Computed values

| formula | space group | system | functional | remark | volume [Å³/atom] | lab value |
|---|---|---|---|---|---|---|
| silver subfluoride (Ag₂F) | #164 | - | AM05 | - | 14.8 | volume 14.56 Å³/atom (diffraction) |
| MgPtTlSi | #186 | - | PET-OMAD-S (machine-learned potential) | - | 21.3 | - |
| ordered Ba₀.₅Sr₀.₅Zr₀.₅Ti₀.₅O₃ | #25 | (2+2) SL | DFT-r2SCAN | - | 13.6 | - |
| CoAgCu₂ | #139 | - | EAM (force field) | not the ground state | 13.3 | - |
| ordered AgAl₀.₅Ga₀.₅Te₂ | #156 | (2+2) SL | PET-MAD-S 1.6 (machine-learned potential) | - | 31.3 | - |
| ZnHg₂STe₂ | #156 | - | Stillinger-Weber (force field) | - | 28.1 | - |
| zinc-blende aluminum phosphide | - | - | PET-MAD-S 1.6 (machine-learned potential) | - | 20.5 | - |
| ordered Cd₀.₅Hg₀.₅S | #156 | (1+1) SL | CHGNet 0.3.0 (machine-learned potential) | - | 26.7 | - |
| PdRh | #59 | (2+2) SL | DFT (LDA) | - | 13.7 | - |
| Ru₂IrCo | #139 | - | DFT-PBE | - | 13.2 | - |
| NaLaTiSnO6 | P4/mmm | 2 + 2 superlattice | SevenNet-l3i5 (machine-learned potential) | - | 12.8 | - |
| RuRhCoNi | #6 | (1+1) SL | DFT-PBEsol | - | 12.1 | - |
| InAl2As2P | P3m1 | - | DFT-PBEsol | - | 23.7 | - |
| ordered Hf₀.₅Zr₀.₅O₂ | #7 | - | DFT-PBE | - | 11.9 | - |
| ordered Hg₀.₅Zn₀.₅S₀.₅Se₀.₅ | #160 | - | SevenNet-l3i5 (machine-learned potential) | - | 25.3 | - |
| CdZnSeS | P-4m2 | 4 + 4 superlattice | DFT-PBE | - | 24.7 | - |
| silicon | - | - | GFN1-xTB (tight binding) | - | 22.0 | volume 20.02 Å³/atom (diffraction) |
| ordered Mg₀.₂₅Cd₀.₂₅Zn₀.₅O | #156 | (2+2) SL | SevenNet-0 (machine-learned potential) | - | 13.4 | - |
| Pb₃CdSe₂S₂ | #166 | (4+4) SL | DFT-PBEsol | - | 25.4 | - |
| fcc titanium | - | - | LAK | - | 18.2 | Ti (P63/mmc): volume 17.66 Å³/atom (diffraction) |
| EuIn₂SiGe | #99 | (1+1) SL | DFT-PBEsol | - | 27.7 | - |
| ordered Mg₀.₅Cd₀.₅Se | #156 | - | MACE-MPA-0+D3(BJ) (machine-learned potential) | - | 27.6 | - |
| ordered Ta₀.₅Nb₀.₅N | #164 | - | DFT-PBE | - | 10.8 | - |
| ordered MnSb₀.₅As₀.₅ | #187 | (3+3) SL | MACE-MPA-0 (machine-learned potential) | - | 18.1 | - |